First-principles data

Within DFT-r2SCAN, Hg2WO5 (space group P1) is found to have a density of 7.18 g/cm^3, a decomposition energy ΔEd (compound minus competing phases) of 83 meV atom⁻¹ and a cohesive energy Ec of 4.19 eV per atom.

Within r2SCAN+rVV10, Ba₂RuC₁₈H₁₈Cl₆ (space group P3̄, trigonal) is found to have a net spin moment of 0.00 μB per atom.

SnV₆O₁₂ (space group R3̄, rhombohedral) was studied in DFT-r2SCAN, where its volume equals 10.0 Å³ per atom.

Measurements on TiO2 (tetragonal) find a static permittivity of 100 (at 1 MHz). Within DFT-HSE06, baddeleyite titanium dioxide is found to have a static dielectric constant ε0 of 24.6.

Measurements on Ta2O5 (Amm2) find a band gap of 4.0 eV (powder, diffuse reflectance). Measurements on Ta2O5 (phase not stated) find a density of 8.2 g/cm³ (printed as specific gravity). Within DFT-HSE06, tantalum pentoxide (Ta₂O₅) (space group C2, monoclinic) is found to have a theoretical Eg^dir of 4.47 eV, a density of 7.62 g/cm^3 and a decomposition energy ΔEd (compound minus competing phases) of -121 meV atom⁻¹.

Lu₂PdC₃ (space group P4/nmm, tetragonal) was studied in r2SCAN, with a core hole, where its mean Pd 3d5/2 BE (with core hole) equals 336.57 eV and its maximum Pd 3d5/2 BE difference between sites equals 0.00 eV.

CsRbAl₆Ge₂Sb₄ (space group Pmn2₁, orthorhombic) was studied in Boltzmann equation in r2SCAN, where its fraction of the phonon thermal conductivity carried by interband tunneling at 300 K (r2SCAN BTE) equals 2.51 %, its max-to-min anisotropy ratio of the phonon thermal conductivity at 300 K from r²SCAN BTE calculations equals 2.38, its smallest principal value of the lattice thermal conductivity tensor at 300 K from the Boltzmann transport equation with r²SCAN equals 3.08 W/(m·K), its average frequency-normalised phonon linewidth at 300 K (Boltzmann transport, r2SCAN) equals 0.72 % and its mean phonon thermal conductivity at 300 K calculated with the r2SCAN functional equals 4.84 W/(m·K).

Within strained cells' levels (r2SCAN, without spin-orbit coupling), CsKSn₂Sb₂ (space group P3m1, trigonal) (temperature: 300, bands: hse06, carriers: electrons, doping: 19) is found to have a deformation potential Ξ of the conduction band of 3.0 eV.

Within DFT-r2SCAN, Ti₂BeB₃ (space group P6/mmm, hexagonal) (spin-orbit: if heavy) is found to have an electrical resistivity due to phonon scattering at 300 K in the direction of highest conductivity (r²SCAN plus any spin-orbit coupling correction) of 8.94 micro-ohm cm, a ρ_max/ρ_min over directions (r2SCAN, SOC-corrected where applicable) of 1.53, a r2SCAN Ziman electron-phonon resistivity at 77 K, SOC-corrected where applicable of 0.35 micro-ohm cm, a temperature coefficient of resistivity (TCR) due to electron-phonon scattering at 300 K of 0.522 % per K, an electron Drude lifetime τD at T = 300 K from r2SCAN, with spin–orbit correction if any of 24.0 fs and a r2SCAN plasma energy including any spin-orbit correction of 4.49 eV.

Within r2SCAN+rVV10, the (213̄0) facet of Ba₃MgTe₂S₃ (space group P6₃/m, hexagonal) is found to have a surface energy of 0.48 J/m².

Within r2SCAN, from the optical spectrum, Nb₃Mo₂ReAl₂ (space group C2, monoclinic) is found to have a plasma frequency of the conduction electrons of 2.57 eV.

Cs2Ag (space group P21/m) (spin-orbit: if heavy) was studied in DFT-r2SCAN, where its logarithmic average phonon frequency ω_log in r2SCAN, including any spin-orbit correction equals 3.5 meV and its twice the first moment of the Eliashberg function α²F(ω) equals 3 meV².

CuAgAsP₃ (space group P2₁/c, monoclinic) was studied in r2SCAN+rVV10, where its volume equals 17.8 Å³ per atom.

Ag₂PdO₃ (space group P6₃cm, hexagonal) was studied in AMSET without the carriers' screening of phonons (r2SCAN's bands fitted to HSE06's, with spin-orbit coupling), where its POP share of the total electron scattering rate at 900 K (pure crystal) equals 86 %, its n-type power factor anisotropy at 900 K (AMSET, best-axis peak over worst-axis value at the same doping) equals 2.2, its peak n-type thermoelectric power factor S²σ at 900 K along the most favorable axis, from AMSET equals 55.2 μW/(cm K²), its AMSET n-type conductivity at 900 K for n = 10¹⁹ cm⁻³ equals 45 S/cm and its AMSET-calculated mobility at 900 K for an electron concentration of 10¹⁹ cm⁻³ equals 28 cm2/V·s.

Within r2SCAN, of the electrons alone, at long wavelengths, lithium strontium phosphate (LiSrPO₄) (space group P31c, trigonal) is found to have a Δn of 0.007 and an index of refraction of 1.621.

Within DFT-r2SCAN, LiCa₂Ga₂N₂F (space group I4/mmm, tetragonal) is found to have a bulk modulus of 77 GPa.